When MgZn2O3 (alloy, P63mc) is measured, the band gap is 3.99 eV (film, optical transmission).
Q: What does HSE06@PBE give for trigonal MgZn$_2$O$_3$ (space group P3m1, trigonal) (ordering with P3m1 symmetry, 17% of pairs unlike)?
A: The calculated band gap is 3.00 eV.

Experimentally, unstrained K2SiF6 (I1_1 type, Fm-3m) has a refractive index of 1.3391 (at 589 nm).
Task: estimate the PBE result for cubic K$_2$SiF$_6$ (+2% isotropic strain within the (001) plane).
Answer: average ε$_∞$ 1.835, mean long-wavelength refractive index 1.355 and optical birefringence (extraordinary minus ordinary) -0.002